Computed values

1. Rb2NaNF6 [Fm-3m]: DFT (LDA) E$_{form}$ -1.8 eV/atom
2. RuFeCoGa [F-43m]: HISS calculated energy band gap 0.0 eV
3. rhombohedral Sn$_2$HfS$_3$Se$_3$ [R3]: DFT-HSE06 calculated energy band gap 1.1 eV
4. monoclinic Mo$_2$Sr$_2$CP$_2$ [C2/m]: DFT-PBEsol atomic volume 20 Å³/atom
5. cubic Ti$_6$IrPd intermetallic [Pm$\bar{3}$]: DFT-r2SCAN atomic volume 16 Å³/atom
6. Ga4N2AsSb [P3m1]: DFT-PBEsol E$_{form}$ -0.1 eV/atom
7. Mg6Si2NF [Fm-3m], +1.6% biaxial strain in the (111) plane, other dimensions held: DFT-HSE06 E(ε) − E(0) 4.417 meV atom⁻¹, direction-averaged in-plane stress σ$_{ip}$ (positive for tension) 2.748 GPa
8. orthorhombic V$_2$Ti$_2$CN$_3$ [Cmmm], +2.4% uniaxial strain along [001]: DFT-r2SCAN longest center-to-vertex distance in the Ti coordination polyhedron 2.116 angstrom, mean transverse normal strain -0.506 %
9. tetragonal potassium aluminum telluride KAlTe$_2$ [P4$_2$/m]: DFT-HSE06 atomic volume 50 Å³/atom
10. rhombohedral Pd$_2$CuSn$_4$ intermetallic [R$\bar{3}$m], +1% biaxial strain in the (11-20) plane: DFT-PBEsol D(E) averaged from about 0.2 eV below to about 0.2 eV above E$_F$ 0.376 states/eV per atom, E(ε) − E(0) 1.485 meV atom⁻¹, direction-averaged in-plane stress σ$_{ip}$ (positive for tension) 1.117 GPa
11. tetragonal SrAg$_3$Ga intermetallic [I4mm]: DFT-PBEsol D(E) averaged from about 0.2 eV below to about 0.2 eV above E$_F$ 0.469 states/eV per atom
12. orthorhombic Fe$_3$Cu intermetallic [Pmm2]: DFT-PBEsol (remark: doubtful) energy per atom referenced to the P63/mmc atomic arrangement 23.93 meV atom⁻¹
13. YbPd2Pt [P4/mmm]: DFT-r2SCAN (remark: doubtful) average electron speed at the Fermi level 0.707 10⁵ m/s
14. Hf4NiGaN2 [P-6m2]: PET-OMat-S (machine-learned potential) atomic volume 15 Å³/atom
15. trigonal potassium cadmium indium chloride KCdInCl$_6$ [P312], on the lattice of RbCdInCl6: DFT-r2SCAN electron band mass 0.66 m_e
16. monoclinic Nb$_2$Ni$_2$Zn$_3$ intermetallic [C2/m], +1% uniaxial strain along [010]: DFT-r2SCAN a-axis length 8.666 angstrom, b 3.967 angstrom, cell length c 6.149 angstrom, mass density 8.440 g cm⁻³, nearest-neighbor distance averaged over all atoms 2.439 angstrom, shortest Ni–neighbor distance in the first coordination shell 2.403 angstrom
17. tetragonal Rh$_5$Au intermetallic [P4/mmm], on the lattice of Rh5Ni: PBEsol+SOC D(E) averaged from about 0.2 eV below to about 0.2 eV above E$_F$ 1.182 states/eV per atom
18. famatinite (Cu$_3$SbS$_4$), -0.5% uniaxial strain along [001]: DFT-r2SCAN a-axis length 5.380 angstrom, cell length c 10.69 angstrom, mass density 4.729 g cm⁻³, nearest-neighbor distance averaged over all atoms 2.306 angstrom, shortest Sb–neighbor distance in the first coordination shell 2.438 angstrom, longest center-to-vertex distance in the Sb coordination polyhedron 2.438 angstrom; vs measured: unstrained Cu3SbS4 (famatinite, I-42m): density = 4.57 g/cm³; unstrained Cu3SbS4 (tetragonal famatinite, I-42m): a = 5.384, c = 10.762 Å (ceramic, 300 K, powder XRD)
19. GdCoGe3 [I4mm]: DFT-PBEsol aggregate shear-wave velocity V$_S$ 2.572 km/s, Debye temperature derived from elastic moduli 330.3 K
20. Ca3CdO [Pm-3m]: DFT-HSE06 D(E) averaged from about 0.2 eV below to about 0.2 eV above E$_F$ 0.426 states/eV per atom
21. orthorhombic yttrium nickel germanide YNiGe$_2$ [Cmcm]: MS-B86bl D(E) averaged from about 0.2 eV below to about 0.2 eV above E$_F$ 0.412 states/eV per atom
22. triclinic CsGeTaS$_5$ [P$\bar{1}$], +1.2% biaxial strain in the (001) plane: DFT-PBEsol atomic volume 26 Å³/atom
23. Na4Ga3Ge [Pmm2]: DFT-PBEsol E$_{form}$ 0.0 eV/atom
24. orthorhombic calcium cobalt rhodium phosphide CaCoRh$_4$P$_2$ [Immm]: PET-OMat-S (machine-learned potential) G$_H$ 60.49 GPa, polycrystalline Young's modulus (Hill) 160.9 GPa, Poisson's ratio (Hill) 0.330, polycrystalline P-wave velocity 5.466 km/s, aggregate shear-wave velocity V$_S$ 2.755 km/s, Debye temperature derived from elastic moduli 373.6 K